- monoclinic Ni2TeO3Cl2 (space group P21/m): r2SCAN+U+rVV10 calculated electronic band gap 2.75 eV
- o-zirconium(IV) nitride: DD-r2SCANH with spin-orbit coupling calculated electronic band gap 2.03 eV; vs expt.: band gap 1.8 eV (optical absorption)
- rhombohedral ordered Sr0.25Ca3.75Al6O13 (space group R3m): r2SCAN calculated electronic band gap 4.33 eV
- triclinic WYO4Br (space group P-1): HSE06 calculated electronic band gap 3.86 eV